DFT results

formula  symmetry  case  experimental value  method  remark  result
FeNi2  P-3m1  -  -  MGGAC  -  average DOS within approximately ±0.4 eV of the Fermi level 0.784 states/eV per atom; spin polarisation of the electronic states near the Fermi level -66.13 %; largest on-site spin moment 2.886 Bohr magnetons
Y4Ru2Zn2BC  P4/mmm  periodic 1/1 multilayer  -  HSE06  -  average DOS within approximately ±0.4 eV of the Fermi level 0.382 states/eV per atom
Au4In4BiSb  P-3m1  1 + 1 superlattice  -  r2SCAN  -  calculated band-gap energy 0.00 eV
TaNbS  P4mm  1 + 1 superlattice  -  PBEsol+DMFT  -  calculated band-gap energy 0.00 eV
ordered Mo0.5W0.5FePt2  P4/mmm  periodic 2/2 multilayer  -  LDA  -  average DOS within approximately ±0.4 eV of the Fermi level 0.780 states/eV per atom; spin polarisation of the electronic states near the Fermi level -25.24 %; largest on-site spin moment 2.816 Bohr magnetons; orbital part of the moment on the most strongly magnetic element 0.066 Bohr magnetons
LaYRh2In4  Amm2  periodic 1/1 multilayer  -  r2SCAN  -  nearest-neighbor distance averaged over Y atoms 2.849 Å
ordered Hf0.5Ti0.5In0.5Ga0.5  P4mm  -  -  PET-OMat-S (machine-learned potential)  -  compression modulus 100 GPa
Cs3Cu2I  P4/mmm  -  -  MACE-MPA-0 (machine-learned potential)  -  volume 45.6 Å^3/atom
Na2SiO3 (sodium metasilicate)  Cmc21  -  formation enthalpy = -1518.8 kJ/mol (298 K)  HSE06  -  formation energy per atom -2.47 eV/atom
Mn2Cu5Ni5  Pmc21  periodic 2/2 multilayer  -  r2SCAN  -  average DOS within approximately ±0.4 eV of the Fermi level 0.700 states/eV per atom; spin polarisation of the electronic states near the Fermi level -47.92 %; largest on-site spin moment 3.767 Bohr magnetons
YLuCr2O8  I-4m2  1 + 1 superlattice  -  mTASK  -  average DOS within approximately ±0.4 eV of the Fermi level 0.313 states/eV per atom; spin polarisation of the electronic states near the Fermi level 100 %; largest on-site spin moment 1.188 Bohr magnetons
Cr4Ga  I4/m  -  -  LDA  -  average DOS within approximately ±0.4 eV of the Fermi level 0.679 states/eV per atom
ordered YCd0.5Zn0.5  Pmma  -  -  MACE-MPA-0 (machine-learned potential)  -  elastic-constant Debye temperature T_D 239.6 K
NiAs-type aluminum arsenide  P63/mmc  -  AlAs (cubic, F-43m): band gap = 2.16 eV (indirect)  sX-LDA  -  calculated band-gap energy 0.00 eV
CoVSe3  P21/m  -  -  r2SCAN  -  mean interatomic distance between selenium and its 3 nearest neighbouring atoms 2.410 Å
Zr2Sc2Co3Ga  P4mm  2 + 2 superlattice  -  SOGGA11  -  volume 17.3 Å^3/atom
Fe3Co2Ir2Cu  P4/mmm  periodic 2/2 multilayer  -  PBEsol  -  total magnetic moment per atom 1.55 μ_B/atom
AgCuAuI4  I-4  -  -  r2SCAN  -  lattice constant a 6.207 Å; c-axis lattice parameter 12.19 Å; D_calc 6.194 g/cm^3; average nearest-neighbour interatomic distance 2.638 Å; mean interatomic distance between iodine and its 3 nearest neighbouring atoms 2.716 Å
ordered AgAl0.5Ga0.5S2  P2221  periodic 2/2 multilayer  -  EV93  -  hole effective mass m_h* harmonically averaged over directions 0.914 m_0
Ti2CO  P4/mmm  -  -  PBEsol  -  average DOS within approximately ±0.4 eV of the Fermi level 0.445 states/eV per atom
VPdPt  Pmmn  periodic 2/2 multilayer  -  PBEsol  -  formation energy per atom -0.45 eV/atom
Pt2CoNi2Al3  R3m  -  -  HSE06  -  calculated band-gap energy 0.00 eV
ordered RhSn0.5Si0.5S  P21  periodic 2/2 multilayer  -  SOGGA11  doubtful: it includes the strain energy of another functional's geometry  formation energy per atom -0.55 eV/atom
antifluorite dimagnesium carbide  -  -  -  SevenNet-l3i5 (machine-learned potential)  -  aggregate compressional wave velocity V_P 9.108 km/s; transverse acoustic velocity v_T in polycrystalline form 5.616 km/s; elastic-constant Debye temperature T_D 783.6 K
La2VWN4  Pmmm  periodic 3/3 multilayer  -  HSE06  -  average DOS within approximately ±0.4 eV of the Fermi level 0.274 states/eV per atom
Mg2CrMoN4  P-6m2  periodic 1/1 multilayer  -  WC  -  average DOS within approximately ±0.4 eV of the Fermi level 0.093 states/eV per atom
HfW2N  P4/nmm  -  -  TM  -  average DOS within approximately ±0.4 eV of the Fermi level 0.476 states/eV per atom
Mo3Ir  Pm-3n  -  -  PET-MAD-S 1.6 (machine-learned potential)  -  volume 15.3 Å^3/atom
V6PdPt  P-4m2  periodic 2/2 multilayer  -  revTPSS  -  average DOS within approximately ±0.4 eV of the Fermi level 1.251 states/eV per atom
BaSrGa6Al2  Pmn21  2 + 2 superlattice  -  r2SCAN  -  volume 22.1 Å^3/atom
KInAs  C2/m  -  -  PBEsol  -  volume 30.5 Å^3/atom
lautite (CuAsS)  Pnma  -  volume = 19.35 Å³/atom (298 K, diffraction)  PBEsol  -  volume 19.0 Å^3/atom